Crystal & Symmetry & Theory & Result & lab value \\
\hline
Rb$_2$In$_2$(Te$_4$O$_{10}$)(TeO$_3$)$_2$ & P$\bar{1}$ & r2SCAN+rVV10 & energy required to separate the solid into free neutral atoms 4.04 eV/atom & - \\
RbTbSe2 & R-3m & RPBE & lattice parameter along the a axis 4.320 Å; unit-cell parameter c 24.428 Å & a = 4.22, c = 23.631 Å (153 K, X-ray diffraction) \\
face-centered cubic Ni & - & r2SCAN & polycrystalline shear modulus G 110 GPa; aggregate Young's modulus 283 GPa; isotropic Poisson's ratio 0.286; elastic stiffness constant C$_{11}$ 314 GPa; elastic stiffness constant C$_{33}$ 314 GPa; elastic stiffness constant C$_{44}$ 149 GPa & shear modulus = 75 GPa (fcc), Young's modulus = 210 GPa (298 K), Poisson's ratio = 0.312 (293 K, unmagnetised, soft), C11 = 250 GPa (single crystal, 298 K, demagnetised), C44 = 124.2 GPa (single crystal, 298 K) \\
rock-salt AgBr & Fm-3m & PBE+D3 & lattice parameter along the a axis 5.732 Å & a = 5.77 Å (sodium chloride structure, 298 K) \\